crystal; symmetry; system; method; cell volume per atom [Å³/atom]; observed
intermetallic SrCa2LaIr; #123; -; hybrid DFT (HSE06); 37.4; -
intermetallic NbV2Al3; #12; -; HISS; 14.8; -
hafnium oxide Hf2O; #164; -; revTPSS; 15.1; -
lithium aluminum sulfide LiAlS2; #115; -; DFT (LDA); 18.9; -
CsKNa2Se2; P4mm; -; PET-OMAD-S+D3(BJ) (machine-learned potential); 28.8; -
manganese silver gold sulfide MnAgAu2S4; #121; -; hybrid DFT (HSE06); 22.1; -
CuInAl2Ga2O8; #44; -; MACE-MPA-0 (machine-learned potential); 10.8; -
barium indium oxide Ba3In2O6; #139; (110) plane strained biaxially by -1%; MACE-MPA-0 (machine-learned potential); 17.9; unstrained Ba3In2O6 (I4/mmm): volume 17.29 Å³/atom (diffraction)